Calculated properties

Ti3Nb2Ge3 (No. 193)
functional: DFT (LDA)
formation energy: -0.6 eV per atom

LiAlO2 (I41/amd)
functional: DFT (r2SCAN)
formation energy: -2.9 eV per atom
experimental value: LiAlO2 (P41212): formation enthalpy = -1190 kJ/mol, or -3.08 eV/atom (298 K, Kubaschewski's thermochemical tables)

SrPd (Cmcm)
functional: DFT (r2SCAN)
formation energy: -0.6 eV per atom

CaLaGaGeN4 (No. 82), without spin polarization
functional: DFT (r2SCAN)
formation energy: -0.9 eV per atom